Calculated properties

## NbSiC2 (P6_3mc), (10-10) facet, thickness t = 13.7 Å
GGA-PBEsol results
average DOS within approximately ±0.2 eV of the Fermi level: 0.401 states/eV per atom

## rocksalt ZrN, (001) facet, thickness t = 13.8 Å
GGA-PBEsol results
average DOS within approximately ±0.2 eV of the Fermi level: 0.304 states/eV per atom

## GeSi3C3Sn (P3m1), (11-20) facet, thickness t = 5.0 Å
revPBE results
remark: doubtful
average DOS within approximately ±0.2 eV of the Fermi level: 0.268 states/eV per atom

## L12 Fe3Ga (Pm-3m)
DFT-LDA results
average DOS within approximately ±0.2 eV of the Fermi level: 0.765 states/eV per atom
average Fermi velocity: 2.591 10⁵ m/s
spin polarization P close to the Fermi level: 6.45 %
largest local magnetic moment (spin contribution): 2.153 μB
measured: Fe3Ga (Fm-3m): ordered moment 1.7 μB (for Fe)

## TaGe2, (0001)-oriented film, ≈11 Å thick, Ge → Si substitution at the outermost Ge sites
GGA-PBEsol results
average DOS within approximately ±0.2 eV of the Fermi level: 0.668 states/eV per atom

## VReSi4 (C2/m), (100) surface, 11.6 Å film
DFT-LDA results
average DOS within approximately ±0.2 eV of the Fermi level: 0.577 states/eV per atom

## NiPd (R-3m), (11-20) facet, thickness t = 8.1 Å
GGA-PBE results
average DOS within approximately ±0.2 eV of the Fermi level: 1.685 states/eV per atom
spin polarization P close to the Fermi level: -72.37 %
largest local magnetic moment (spin contribution): 0.915 μB

## Ni3S2 (R32)
r2SCAN meta-GGA results
average DOS within approximately ±0.2 eV of the Fermi level: 0.387 states/eV per atom